formula & symmetry & system & experiment & functional & remark & result \\
\hline
rhombohedral ZnHgTi$_{2}$O$_{6}$ & No. 146 & +2.4% uniaxial strain along [0001] & - & HSE06 hybrid DFT & - & theoretical smallest direct gap 3.967 eV \\
rhombohedral Mg$_{2}$Hg$_{3}$SeTe$_{4}$ & No. 160 & - & - & MACE-MPA-0 (machine-learned potential) & - & shear modulus (Hill average) 13.21 GPa; Young's modulus (Hill average) 35.21 GPa; elastic constant C11 59.20 GPa; elastic constant C12 28.04 GPa; elastic constant C13 20.62 GPa; elastic constant C33 58.63 GPa \\
Pb4S2SeTe & P4mm & +4.5% uniaxial strain along [100], other dimensions held & - & rev-vdW-DF2 & - & theoretical smallest direct gap 0.626 eV \\
AuCu4In & F-43m & - & - & r2SCAN meta-GGA & - & density 11.17 g/cm³; mean distance to the nearest neighbour 2.600 Å; lattice constant a 6.957 Å; mean distance from the Au site to its 16 nearest neighbours 2.916 Å \\
MgP & I4/mmm & - & - & r2SCAN meta-GGA & - & volume 24 Å³/atom \\
anticotunnite lithium sulfide & - & - & Li2S (Fm-3m): volume 15.62 Å³/atom (diffraction) & DFT (PBEsol) & - & volume 14 Å³/atom \\
Gd3ScC & Pm-3m & on the lattice of Gd3ScO & - & HSE06 hybrid DFT & - & lowest optical phonon at the zone centre (negative if imaginary) 30.59 cm⁻¹ \\
hexagonal Pt$_{2}$B & No. 194 & +1.5% biaxial strain in the (0001) plane & - & DFT (PBEsol) & - & lowest optical phonon at the zone centre (negative if imaginary) 23.19 cm⁻¹ \\
orthorhombic As$_{2}$Te$_{5}$ & No. 43 & - & - & r2SCAN meta-GGA & doubtful: it relaxed to a cell whose proportions differ from the given one's by over 8% & volume 44 Å³/atom \\
trigonal InAlPAs & No. 156 & - & - & WC & - & volume 25 Å³/atom \\
rhombohedral SrAu & No. 166 & - & - & r2SCAN meta-GGA & - & lowest optical phonon at the zone centre (negative if imaginary) 35.46 cm⁻¹ \\
tetragonal In$_{2}$NAs & No. 115 & -1.6% biaxial strain in the (001) plane & - & DFT (PBEsol) & - & volume 21 Å³/atom \\
orthorhombic In$_{5}$GaP$_{5}$Bi & No. 25 & - & - & r2SCAN meta-GGA & - & density 5.243 g/cm³; mean distance to the nearest neighbour 2.557 Å; lattice constant a 4.207 Å; lattice constant b 4.208 Å; lattice constant c 18.03 Å; mean distance from the Bi site to its 4 nearest neighbours 2.829 Å \\
I6 Li2 Ti1 & R-3 & - & - & rVV10 & doubtful & electron effective mass 1.70 m_e \\
CuGaCl4 & I-4 & - & - & r2SCAN meta-GGA & - & formation energy -1.1 eV/atom \\
rhombohedral SnSi$_{3}$ & No. 166 & - & - & HSE06 hybrid DFT & - & theoretical smallest direct gap 0.874 eV \\